First-principles data

lanthanum indate (LaInO3) (P6_3/mmc) (ε_[11-20] = -2%, uniaxial) was studied in r2SCAN, where its calculated smallest valence-to-conduction band gap at the same k-point equals 2.961 eV.
Within HSEsol, BeHgGe2As4 (I-42m) (remark: doubtful) is found to have a calculated smallest valence-to-conduction band gap at the same k-point of 0.237 eV.
Within PBE0, Mg2SO (Cmmm) (shear strain of +5.4% between the [010] and [100] directions) is found to have a calculated smallest valence-to-conduction band gap at the same k-point of 3.979 eV.
Within GLLB-SC, KSrCO3F (P-6m2) (under biaxial strain of -3% in the (0001) plane) is found to have a calculated smallest valence-to-conduction band gap at the same k-point of 8.828 eV. Measurements on unstrained KSrCO3F (P-6m2) find an optical gap of 6.36 eV (single crystal, UV transmission cut-off wavelength).
Within HSE06, the rubidium platinum sulfide Rb2PtS2 (Immm) is found to have a calculated smallest valence-to-conduction band gap at the same k-point of 3.025 eV.
gallium(II) sulfide (GaS) (R-3m) (shear strain of +0.75% between the [11-20] and [0001] directions) was studied in HSE06+D3, where its calculated smallest valence-to-conduction band gap at the same k-point equals 2.685 eV, its E(ε) − E(0) equals 0.033 meV atom⁻¹ and its shear stress τ equals 0.041 GPa. In experiments on GaS (3-layer polytype, R-3m), the band gap is 2.55 eV (film, room-temperature photoluminescence).
Within r2SCAN, ordered In2CS0.5Se0.5 (I-4) is found to have a calculated smallest valence-to-conduction band gap at the same k-point of 0.790 eV.
In5As3Sb2 (I-4m2) was studied in revPBE0, where its calculated smallest valence-to-conduction band gap at the same k-point equals 0.620 eV. As measured, InAs0.6Sb0.4 (random alloy without CuPt ordering, F-43m) has a band gap of 0.12 eV (film, 13 K, photoluminescence).
Cd2HgZnTe4 (R3m) was studied in HSE06, where its calculated smallest valence-to-conduction band gap at the same k-point equals 1.034 eV.
Within evGW@r2SCAN, NaAlAsH (P6_3mc) (ε_[11-20] = -2%, uniaxial) is found to have a calculated smallest valence-to-conduction band gap at the same k-point of 4.224 eV.
Within PBEsol+D3, sinoite (disilicon dinitride oxide) (-1.5% strain along the [001] axis, no transverse cell relaxation) is found to have a calculated smallest valence-to-conduction band gap at the same k-point of 5.333 eV.
Cs2BiOF5 (I4mm) was studied in GW (G₀W₀@HSE06), where its calculated smallest valence-to-conduction band gap at the same k-point equals 5.752 eV.
TiMnRhSn intermetallic (F-43m) was studied in HSEsol, where its calculated smallest valence-to-conduction band gap at the same k-point equals 1.292 eV.
Within rSCAN, BaSr2Ga3Sn3H3 (R3) (in the unit cell of BaSr2In3Sn3H3) (remark: doubtful: the gap is so narrow that the bands may be crossed or inverted) is found to have a calculated smallest valence-to-conduction band gap at the same k-point of 0.068 eV.
Within DD-r2SCANH, chlorine monofluoride (ClF) (P2_1/c) is found to have a calculated smallest valence-to-conduction band gap at the same k-point of 6.954 eV.
LuGe2TaO8 (I-4) was studied in B3LYP, where its calculated smallest valence-to-conduction band gap at the same k-point equals 5.487 eV.
Hg2Zn3Se4Te (R3m) (+0.5% biaxial strain in the (0001) plane) was studied in r2SCAN+D4+SOC (remark: doubtful: the gap is so narrow that the bands may be crossed or inverted), where its calculated smallest valence-to-conduction band gap at the same k-point equals 0.025 eV.
Cs2TiTeO6 (Fm-3m) was studied in mBEEF, where its calculated smallest valence-to-conduction band gap at the same k-point equals 0.938 eV.
Ag3SbO4 (P-43n) was studied in HSE06 (remark: doubtful), where its calculated smallest valence-to-conduction band gap at the same k-point equals 0.825 eV.
GaPbIO6 (P312) (under biaxial strain of +1% in the (0001) plane) was studied in evGW0@r2SCAN, where its calculated smallest valence-to-conduction band gap at the same k-point equals 4.545 eV.
Within PBEsol+D3(BJ)+U, ordered ZnS0.75Se0.25 (Pmm2) is found to have a calculated smallest valence-to-conduction band gap at the same k-point of 2.072 eV.
Within M05-2X, barium metasilicate (BaSiO3) (R-3m) is found to have a calculated smallest valence-to-conduction band gap at the same k-point of 9.399 eV.
BaAu2SiSe4 (I222) was studied in HSE06, where its calculated smallest valence-to-conduction band gap at the same k-point equals 1.783 eV.
Within SG4, ordered Hf0.5Ti0.5SiO4 (I-4m2) (in the unit cell of HfSnSi2O8) is found to have a calculated smallest valence-to-conduction band gap at the same k-point of 2.537 eV.
Within HSE06, ZrPtO4 (I41md) (on the lattice of TiPtO4) is found to have a calculated smallest valence-to-conduction band gap at the same k-point of 3.184 eV.
Within r2SCAN0, SrNbNO2 (I4cm) is found to have a calculated smallest valence-to-conduction band gap at the same k-point of 3.970 eV. Experiment gives SrNbNO2 (alloy, I4/mcm) a band gap of 1.9 eV (optical absorption edge).
MgCu2GeSe4 (I-42m) (+3% strain along the [001] axis, no transverse cell relaxation) was studied in GW (G₀W₀@HSE06), where its calculated smallest valence-to-conduction band gap at the same k-point equals 1.133 eV.
Within CAM-B3LYP, LuScB2O6 (R-3) is found to have a calculated smallest valence-to-conduction band gap at the same k-point of 9.959 eV.
Within PBEsol, ordered Mg0.5Cd0.25Zn0.25O (R3m) (ε_[0001] = +2%, uniaxial) is found to have a calculated smallest valence-to-conduction band gap at the same k-point of 1.340 eV.
ordered AgAlSe1.5Te0.5 (C2) ((001)-plane biaxial strain: -3%, cell clamped out of plane) was studied in AK13, where its calculated smallest valence-to-conduction band gap at the same k-point equals 2.772 eV.
Within r2SCAN, Si3Ge4 (R-3m) is found to have a calculated smallest valence-to-conduction band gap at the same k-point of 1.048 eV.
Within r2SCAN+D3(BJ)-ATM, ordered LiInS0.5Te1.5 (C2) is found to have a calculated smallest valence-to-conduction band gap at the same k-point of 1.911 eV.